ordered Zn₂Ge₀.₅Si₀.₅O₄ (No. 82), -0.75% [001] uniaxial strain; GGA-PBEsol; lattice constant a: 7.099 Å; lattice constant c: 6.482 Å; density: 4.984 g/cm³; mean distance to the nearest neighbour: 1.776 Å; shortest distance from O to its first shell of neighbours: 1.650 Å; longest distance from O to its first shell of neighbours: 1.956 Å
Ta₃Ti₃C₄N₂ (No. 99); GGA-PBE; lattice constant a: 3.107 Å; lattice constant c: 13.12 Å; density: 9.992 g/cm³; mean distance to the nearest neighbour: 2.177 Å; shortest distance from Ti to its first shell of neighbours: 2.163 Å; longest distance from Ti to its first shell of neighbours: 2.197 Å
FeB-type TiSi (No. 62), -1% [100] uniaxial strain; GGA-PBE; lattice constant a: 6.470 Å; lattice constant b: 3.660 Å; lattice constant c: 5.015 Å; density: 4.248 g/cm³; mean distance to the nearest neighbour: 2.489 Å; shortest distance from Si to its first shell of neighbours: 2.408 Å [measured: TiSi (Pnma): a = 6.55, b = 3.64, c = 4.99 Å (published cell of synthetic TiSi, on the paper's own axes); unstrained TiSi (Pnma): density = 4.21 g/cm³ (X-ray)]
NbHfPb₂O₆ (No. 123), -1% [001] uniaxial strain; GGA-PBEsol; lattice constant a: 4.089 Å; lattice constant c: 8.087 Å; density: 9.601 g/cm³; mean distance to the nearest neighbour: 2.191 Å; shortest distance from O to its first shell of neighbours: 1.982 Å; longest distance from O to its first shell of neighbours: 2.061 Å
NiPtV (No. 44), +2% [100] uniaxial strain; GGA-PBEsol; lattice constant a: 2.705 Å; lattice constant b: 3.563 Å; lattice constant c: 7.929 Å; density: 13.24 g/cm³; mean distance to the nearest neighbour: 2.568 Å; shortest distance from V to its first shell of neighbours: 2.554 Å
cubic TiPbO₃ (No. 221); r²SCAN; lattice constant a: 3.935 Å; density: 8.259 g/cm³; mean distance to the nearest neighbour: 2.131 Å [measured: a = 3.96 Å (cubic perovskite); TiPbO3 (tetragonal, P4mm): density = 7.999 g/cm³ (single crystal)]
NiHoSi₄ (No. 140); GGA-PBE; lattice constant a: 5.562 Å; lattice constant c: 12.88 Å
ScGeSbTe₄ (No. 119), (001)-plane biaxial strain: +1.5%; GGA-PBE; lattice constant a: 6.124 Å; lattice constant c: 11.89 Å; density: 5.583 g/cm³; mean distance to the nearest neighbour: 2.977 Å; shortest distance from Sc to its first shell of neighbours: 2.894 Å; longest distance from Sc to its first shell of neighbours: 3.063 Å
Mo₂WNbSe₈ (No. 25), (010)-plane biaxial strain: -1.5%; PBE+D3(BJ); lattice constant a: 3.264 Å; lattice constant b: 12.66 Å; lattice constant c: 5.658 Å; density: 7.816 g/cm³; mean distance to the nearest neighbour: 2.529 Å; shortest distance from W to its first shell of neighbours: 2.525 Å
RhCo3 (Pmm2), +3% uniaxial strain along [001]; GGA-PBE; lattice constant a: 2.574 Å; lattice constant b: 4.090 Å; lattice constant c: 4.561 Å; density: 9.671 g/cm³; mean distance to the nearest neighbour: 2.524 Å; shortest distance from Co to its first shell of neighbours: 2.510 Å
CaCu5-type Cu₅La; r²SCAN; lattice constant a: 5.145 Å; lattice constant c: 4.075 Å; density: 8.116 g/cm³; mean distance to the nearest neighbour: 2.596 Å [measured: a = 5.186, c = 4.11 Å (D2d)]
LaB6 (Pm-3m); GGA-PBE; lattice constant a: 4.154 Å; density: 4.719 g/cm³; mean distance to the nearest neighbour: 1.858 Å [measured: a = 4.153 Å (cubic, CsCl type), density = 4.72 g/cm³ (cubic, CsCl type)]
GeC3O8 (C2), +3% uniaxial strain along [100]; r²SCAN; lattice constant a: 6.098 Å; lattice constant b: 5.866 Å; lattice constant c: 6.036 Å; density: 3.640 g/cm³; mean distance to the nearest neighbour: 1.403 Å; shortest distance from C to its first shell of neighbours: 1.363 Å
Ti₃CoNa₂O₈ (No. 146); PBE+U; lattice constant a: 6.050 Å; lattice constant c: 16.82 Å
ordered Hf₀.₅Ti₀.₅Si (No. 26), (001)-plane biaxial strain: +2%; GGA-PBE; lattice constant a: 3.794 Å; lattice constant b: 5.247 Å; lattice constant c: 6.642 Å; density: 7.096 g/cm³; mean distance to the nearest neighbour: 2.568 Å; shortest distance from Ti to its first shell of neighbours: 2.662 Å
MoTiTe₄ (No. 187), (0001)-plane biaxial strain: +3%; rev-vdW-DF2; lattice constant a: 3.746 Å; lattice constant c: 13.55 Å; density: 6.596 g/cm³; mean distance to the nearest neighbour: 2.786 Å; shortest distance from Mo to its first shell of neighbours: 2.779 Å; longest distance from Mo to its first shell of neighbours: 2.779 Å